Calculated properties

[TASK] scheelite zirconium germanate, +6.75% shear strain between [100] and [001]: calculated direct band gap = 5.359 eV
[optB88-vdW] TiAlCuSe4 (space group No. 82): calculated direct band gap = 1.240 eV
[DFT (PBEsol)] LiICl2 (space group P63/mmc): calculated direct band gap = 0.652 eV
[rev-vdW-DF2] ordered Ga0.625Al0.375Te0.375Se0.625 (space group No. 156), at 2 GPa: calculated direct band gap = 0.556 eV
[v2-sregTM] Sn2HfZr2Se10 (space group No. 156): calculated direct band gap = 1.153 eV
[HSE06+D3(BJ)] C2H5N7O4 (space group No. 14), at 1 GPa (remark: doubtful: the cell isn't fully relaxed): calculated direct band gap = 3.409 eV
[B3PW91] NiPt2Ti3Si3 (space group No. 156): calculated direct band gap = 2.249 eV
[LAK] InAt (space group No. 225): calculated direct band gap = 1.279 eV
[HISS] Fr9SbAs2 (space group No. 71): calculated direct band gap = 0.761 eV
[GW (G₀W₀@HSE06)] AlAgMg2Te4 (space group No. 121), -1.5% biaxial strain in the (100) plane: calculated direct band gap = 3.186 eV
[sX-LDA] Al2SrRa2As4 (space group No. 12), on the lattice of Ba2SrAl2As4: calculated direct band gap = 0.383 eV
[r²SCANh] 87R-silicon carbide: calculated direct band gap = 4.155 eV [observed: SiC (3C, F-43m): smallest direct gap 5.8 eV (X5v-X1c critical point transition, assigned with band calculation, reflectivity)]
[DFT (PBEsol)] SnPb3Te4 (space group No. 65): calculated direct band gap = 0.260 eV
[PBE0] bismuth selenobromide (BiSeBr) (space group No. 11), on the lattice of BiSeI: calculated direct band gap = 3.076 eV, median energy of optical transitions = 5.679 eV [observed: BiSeBr (Pnma): smallest direct gap 1.54 eV (film, room-temperature photoluminescence peak)]
[HSE06 hybrid DFT] CdPb2Br6 (space group No. 162), -1.5% uniaxial strain along [11-20]: calculated direct band gap = 3.638 eV
[HSE03] PbBeN2 (space group No. 122), on the lattice of BeGeN2: calculated direct band gap = 1.430 eV
[PBE0] HfOI2 (space group No. 160): calculated direct band gap = 2.525 eV, median energy of optical transitions = 6.814 eV
[HSE06 hybrid DFT] stannite-type ZnCu2SiTe4, +0.8% biaxial strain in the (001) plane: calculated direct band gap = 1.125 eV [observed: unstrained ZnCu2SiTe4 (stannite, I-42m): band gap 1.47 eV (300 K, direct)]
[DFT-LDA] antimony triselenide (Sb2Se3) (space group No. 164) (remark: doubtful: the gap is so narrow that the bands may be crossed or inverted): calculated direct band gap = 0.019 eV [observed: Sb2Se3 (phase not stated): smallest direct gap 1.17 eV (polycrystal, stoichiometric)]
[r²SCAN0] lutetium pyrosilicate (Lu2Si2O7) (space group No. 12), at 3 GPa: calculated direct band gap = 7.633 eV [observed: Lu2Si2O7 (C2/m) at ambient pressure: optical gap 7.15 eV (10 K, exciton peak in synchrotron VUV luminescence excitation)]
[HSE06 hybrid DFT] FeMgRbCsH6 (space group No. 156): calculated direct band gap = 3.648 eV, Hill-averaged shear modulus GH = 13.65 GPa, E_VRH = 34.08 GPa, elastic stiffness constant C11 = 37.17 GPa, elastic stiffness constant C12 = 14.56 GPa, elastic stiffness constant C13 = -0.02 GPa
[GW (G₀W₀@r²SCAN)] Al2Se3 (space group Pna21), +0.8% uniaxial strain along [100]: calculated direct band gap = 2.089 eV [observed: unstrained Al2Se3 (defect wurtzite, P63mc): band gap 3.1 eV (300 K)]
[HSE06+D3] Sn3Hf2S2Se8 (space group No. 156), +3% biaxial strain in the (0001) plane: calculated direct band gap = 1.749 eV, ΔE vs. the undeformed cell = 19.34 meV/atom, mean in-plane normal stress in the tension-positive convention = 3.789 GPa
[DFT-LDA] zinc(II) selenide (ZnSe) (space group No. 136): calculated direct band gap = 1.174 eV [observed: ZnSe (zincblende, F-43m): band gap 2.67 eV]